First-principles data

| Crystal | Space group | System | expt. | Theory | Remark | Electron affinity [eV] |
|---|---|---|---|---|---|---|
| xenotime-type scandium phosphate(110) | - | 4.7 Å thick | - | GGA-PBE | - | 3.80 |
| LiSbSe2(010) | P21/m | 11.5 Å thick | - | HSE06@PBE | - | 4.31 |
| beta-InSe | P63/mmc | sheet, 1 layer | InSe (layered, R3m): electron affinity = 4.45 eV (few layers) | PBE+D3(BJ) | - | 4.37 |
| CdMnSeTe | R3m | (11-20) surface, 8.7 Å film | - | GGA-PBE | not the ground state | 4.15 |
| paraguanajuatite (bismuth selenide) | - | two-dimensional structure, 2-layer slab | - | r2SCAN+D3(BJ) | - | 5.02 |
| InAlO3 | Cc | (010) surface, 9.2 Å film | - | GGA-PBE | - | 4.52 |
| W2S3Se | P2/m | two-dimensional structure, thickness 1 layer | - | PBE+D3(BJ) | doubtful | 3.48 |
| β-gallium(II) sulfide | P63/mmc | two-dimensional structure, 2-layer slab | - | PBE0@PBE | - | 3.31 |
| Ge3STe2 | Cm | (010) surface, 8.1 Å film | - | GGA-PBE | - | 3.93 |
| Mg3HgSTe3(11-20) | P3m1 | 6.7 Å thick | - | PW91 | - | 3.18 |
| GeSiO4(001) | P21 | 7.1 Å thick | - | HSE06@PBE | - | 4.75 |
| BiSbSTe2 | R3m | two-dimensional structure, 2-layer slab | - | PBE+D3(BJ) | doubtful | 4.02 |
| Ag4GeCS6(010) | Cm | 17.7 Å thick | - | r²SCAN | - | 4.74 |
| Mg2SSe(11-20) | R-3m | 5.6 Å thick | - | GGA-PBE | - | 4.15 |
| SnSiO4(010) | Cmmm | 9.7 Å thick | - | GGA-PBEsol | - | 5.66 |
| BiAsSe2Te | R3m | two-dimensional structure, thickness 1 layer | - | HSE06@PBE | doubtful | 4.50 |